Crystal & Symmetry & System & Method & Remark & Result & observed \\
\hline
Bi$_{3}$Te$_{2}$Se & P$\bar{3}$m1 & neutral Te-site vacancy (V$_\text{Te}$) (site 2 of 2), 36 atoms per supercell & r2SCAN+rVV10 & - & mean outward displacement of first-shell atoms from the defect site -0.166 Å; maximum host-atom displacement Δr$_{max}$ 0.171 Å & - \\
Ti$_{5}$TaC$_{4}$Si$_{2}$ & P$\bar{3}$m1 & neutral Ta-site vacancy (V$_\text{Ta}$), 48-atom simulation cell, with respect to the elemental phases & PET-MAD-S 1.6 (machine-learned potential) & - & energy of formation 6.08 eV & - \\
Hg2SnSiAs4 & I-4 & (100) surface, 9.0 Å film & HSE06 & - & computed E$_{g}$ 1.10 eV & - \\
Zr-Pt-Ga-Bi compound Zr$_{2}$Pt$_{2}$GaBi & I$\bar{4}$2d & (110)-oriented surface, 6.7 Å slab & LDA & doubtful: it includes the strain energy of another functional's geometry & surface formation energy 1.79 J/m² & - \\
gamma-MoC & P-6m2 & In substituting for Mo, 1 in 18 & r2SCAN & - & lattice constant a 2.931 Å; c-axis length 2.821 Å; average distance from the dopant site to its 6 nearest neighbors 2.353 Å; per-atom volume change ΔV/V$_{0}$ 1.510 % & - \\
Ca-Cu-Zn-Al compound Ca$_{2}$Cu$_{4}$Zn$_{3}$Al & P$\bar{4}$m2 & - & optPBE-vdW & - & near-Fermi-level density of states (DOS, window half-width ≈ 0.4 eV) 0.438 states/eV per atom & - \\
Hf$_{2}$ZrFe$_{4}$Ge$_{4}$ (hafnium zirconium iron germanide) & C2/m & neutral Zr antisite on the Hf site (Zr$_\text{Hf}$), 33 atoms per supercell & PBEsol & - & near-Fermi-level density of states (DOS, window half-width ≈ 0.4 eV) 0.808 states/eV per atom; DOS spin polarization near E$_{F}$ -30.22 %; total spin magnetic moment of the cell 15.09 Bohr magnetons; maximum site-projected spin moment 1.766 Bohr magnetons & - \\
Cs2OsCl5Br & I4mm & (100) surface, 3.6 Å film & PBEsol & - & surface formation energy 0.13 J/m² & - \\
Pd3NiSn6 & P21/c & neutral Sn interstitial, 40-atom cell, from the pure elements & SevenNet-l3i5 (machine-learned potential) & - & energy of formation 0.54 eV & - \\
fergusonite NbLaO$_{4}$ & C2/c & - & HSE06 & doubtful: this method may have relaxed the cell to another structure than the given one & computed largest energy gap near the Fermi level 5.896 eV; computed highest occupied to lowest unoccupied eigenvalue gap 5.896 eV & band gap 4.35 eV (monoclinic fergusonite, powder, UV-vis diffuse reflectance) \\
MgLa$_{2}$Ir$_{3}$Ge$_{4}$ (magnesium lanthanum iridium germanide) & C222 & Pb incorporated on the Ge sublattice (Pb$_\text{Ge}$) (site 1 of 3), sublattice concentration 1/12 & GAM & doubtful: it includes the strain energy of another functional's geometry & substitutional energy 2.05 eV & - \\
Zn-In compound Zn$_{3}$In & Cmcm & (110)-oriented surface, 9.7 Å slab & v2-sregTM & doubtful & near-Fermi-level density of states (DOS, window half-width ≈ 0.2 eV) 0.358 states/eV per atom & - \\
Sc$_{4}$HfN$_{4}$ (scandium hafnium nitride) & R$\bar{3}$m & neutral Hf-site vacancy (V$_\text{Hf}$), 36-atom simulation cell, with respect to the elemental phases & HSE06 & doubtful: it includes the strain energy of another functional's geometry & energy of formation 3.74 eV & - \\
Ag5Au3Al6 & Amm2 & - & PBEsol & - & calculated density 9.498 g/cm3; mean NN distance 2.680 Å; lattice constant a 4.830 Å; unit-cell parameter b 4.830 Å; c-axis length 19.37 Å; avg. distance from Au to its 10 NNs 2.790 Å & - \\
Sc2PAs & R-3m & - & SCAN+rVV10 & doubtful: it includes the strain energy of another functional's geometry & formation enthalpy -1.62 eV per atom & - \\
DyIr2Si2 & I4/mmm & neutral Ir vacancy, 25-atom cell & PBEsol & - & near-Fermi-level density of states (DOS, window half-width ≈ 0.4 eV) 1.172 states/eV per atom; DOS spin polarization near E$_{F}$ -69.39 %; total spin magnetic moment of the cell 23.79 Bohr magnetons; maximum site-projected spin moment 4.728 Bohr magnetons & - \\